Calculated properties

compound; space group; system; method; result; measured
NiPt3Si4; P21/m; -; DFT (r2SCAN); ΔEf -0.6 eV/atom; -
Zn₃Ag; No. 62; -; DFT (r2SCAN); V/N 15 Å³ per atom; -
GaCuSi₂As₄; No. 121; -; hybrid DFT (HSE06); ΔEf -0.2 eV/atom; -
WTeSe; No. 12; -; HSE06+D3; V/N 22 Å³ per atom; -
CsTlBa2V2O8; P21; -; DFT (r2SCAN); "crystal density 5.55 g/cm³; energy relative to competing phases 1 meV per atom; cohesive energy 5.50 eV/atom"; -
La2SiO; P4/nmm; spin-orbit: if heavy; DFT (r2SCAN); "logarithmic average phonon frequency ω_log in r2SCAN, including any spin-orbit correction 14.4 meV; λ⟨ω²⟩ (r2SCAN, with any SOC correction) 168 meV²"; -
zinc iron oxide; No. 227; temperature: 300; Boltzmann equation in PET-OMat, on a structure that the potential relaxed and DFT didn't; "off-diagonal share of the lattice thermal conductivity at room temperature in an MLIP-based BTE calculation 3.62 %; 4ph share of the total scattering rate of heat-carrying phonons at room temperature (phonon BTE with an ML potential) 4.1 %; Λ at κ_cum/κL = 0.5 (MLP-based phonon BTE, 300 K) 95.9 nm; aa component of the lattice thermal conductivity tensor at room temperature (phonon Boltzmann equation, ML interatomic potential) 18.18 W/mK; BTE-calculated LTC along the b axis at room temperature using a machine-learning force field (MLFF) 18.18 W/mK; lattice contribution to the c-axis thermal conductivity at room temperature from Boltzmann transport theory with a machine learning potential (MLP) 18.18 W/mK"; thermal conductivity = 6.28 W/(m K) (spinel, 298 K, approximate)
V6IrSi; F4132; (100) surface; DFT (r2SCAN); E_surf 2.9 J/m²; -
trifluoramine; No. 203; -; hybrid DFT (HSE06); calculated VBM–CBM gap 9.4 eV; -
Lu2O3; R-3c; -; DFT (r2SCAN); "crystal density 9.72 g/cm³; energy relative to competing phases 44 meV per atom; cohesive energy 7.25 eV/atom"; Lu2O3 (phase not stated): density = 9.42 g/cm³ (cubic)
Cu₄MgLi₇Ge₄; No. 215; -; r2SCAN+rVV10; ΔEf -0.3 eV/atom; -
chalcopyrite GaInP₂; -; temperature: 300, bands: hse06, carriers: holes, doping: 19; phonons at Γ and the response to a field (r2SCAN+rVV10); "static dielectric constant used in AMSET 12.1; ħω_po 44 meV"; -
MoNi₃Cu₄O₈; No. 166; -; DFT (r2SCAN); "crystal density 6.10 g/cm³; energy relative to competing phases 56 meV per atom; cohesive energy 4.74 eV/atom; DOS at EF 0.06 per eV per atom"; -
AlInSe₃; No. 8; -; evGW0 from r2SCAN; Eg^dir (evGW₀) 2.39 eV; -
Hf₃MgN₄; No. 221; -; DFT (r2SCAN); "polarization contrast in reflectance at 633 nm 0 points; mean interband contribution to Im ε between 800 and 2500 nm 0.4; mean absorption cross section per unit volume of a small sphere in water at wavelengths from 700 to 1350 nm 4.8 μm² per μm³; mean absorption cross section per unit volume of a small sphere in water at wavelengths from 400 to 700 nm 48.2 μm² per μm³"; -
Pd₄Lu₅La₂; No. 139; (001) surface; DFT (r2SCAN); work function 2.9 eV; -
Li₃O₂F; No. 167; -; hybrid DFT (HSE06); calculated minimum direct energy gap 5.83 eV; -
Re₂KCs₃N₆; No. 12; -; DFT (r2SCAN); ΔEf -0.5 eV/atom; -
CoK₃O₄; No. 42; -; r2SCAN+U; "G-modulus 15 GPa; Young's modulus E 40 GPa"; -
Y2InB2; P-6m2; (11-20) surface; DFT (r2SCAN); work function 2.8 eV; -
sodium metaantimonite; No. 15; -; hybrid DFT (HSE06); "valence band complexity factor Nv*K* from HSE06 2.2; mh* in the lightest direction (HSE06) 0.62 mₑ; HSE06 hole effective mass along the heaviest direction 2.45 mₑ; minimum vertical separation between the two highest valence bands near the VBM (HSE06) 0.81 eV; assured valence-band Fermi surface complexity factor Nv*K* from HSE06 2.2; assured hole DOS mass mdh calculated with the HSE06 hybrid functional 2.03 mₑ"; -
HfNb4Mo; P-3m1; (10-10) surface; DFT (r2SCAN); E_surf 2.4 J/m²; -
B1 zirconium(III) nitride; -; -; DFT (r2SCAN); calculated VBM–CBM gap 0.0 eV; band gap = 0 eV (NaCl type, a metal, no gap)
Cu2Ga4Te7; C2; (102) surface; r2SCAN+rVV10; E_surf 0.5 J/m²; -
VTaO₅; No. 85; temperature: 300; Boltzmann equation in PET-MAD, on a structure that the potential relaxed and DFT didn't; "off-diagonal share of the lattice thermal conductivity at room temperature in an MLIP-based BTE calculation 5.84 %; 4ph share of the total scattering rate of heat-carrying phonons at room temperature (phonon BTE with an ML potential) 11.0 %; Λ at κ_cum/κL = 0.5 (MLP-based phonon BTE, 300 K) 18.5 nm; aa component of the lattice thermal conductivity tensor at room temperature (phonon Boltzmann equation, ML interatomic potential) 6.23 W/mK; BTE-calculated LTC along the b axis at room temperature using a machine-learning force field (MLFF) 6.23 W/mK; lattice contribution to the c-axis thermal conductivity at room temperature from Boltzmann transport theory with a machine learning potential (MLP) 5.29 W/mK"; -
Bi3TaO7; Cmcm; -; r2SCANh; calculated VBM–CBM gap 3.1 eV; -
Sn₂Ag₃Si₃P₆; No. 217; temperature: 600, bands: hse06, carriers: holes, doping: 19; strained cells' levels (r2SCAN, without spin-orbit coupling); valence-band deformation potential 3.7 eV; -
AlFe₄Si₃; No. 166; -; DFT (r2SCAN); ΔEf -0.3 eV/atom; -
Ba2Ti2O5; P4/mmm; -; r2SCAN, from the optical spectrum; intraband plasma frequency 1.74 eV; -
Al₂NiZr₃N; No. 227; spin-orbit: if heavy; phonons alone in r2SCAN, at 300 K; "ρph(300 K) from r2SCAN with any SOC correction 75.75 μΩ·cm; electronic mean free path ℓ at room temperature from r²SCAN, with any spin–orbit coupling correction included 7.3 nm"; -
IrBeSbS₂; No. 29; -; r2SCAN+rVV10; V/N 17 Å³ per atom; -
fluorite-type platinum dialuminide; No. 225; -; DFT (r2SCAN); ΔEf -1.0 eV/atom; formation enthalpy = -252 kJ/mol (quoted from the de Boer and Pretorius compilations)